{"compound": "GaS", "space_group": "R-3m", "system": "at 4 GPa", "method": "rev-vdW-DF2", "volume [Å3/atom]": 20.0, "expt.": "GaS (P63/mmc) at ambient pressure: volume 21.57 Å³/atom (diffraction)"}
{"compound": "Pt9AlSn2", "space_group": "P4/mmm", "method": "PBEsol", "volume [Å3/atom]": 15.6}
{"compound": "SiSSe", "space_group": "P2221", "method": "HSE06+D3", "volume [Å3/atom]": 23.8}
{"compound": "Pb3InPd2", "space_group": "Fmm2, no. 42", "method": "optPBE-vdW", "volume [Å3/atom]": 23.9}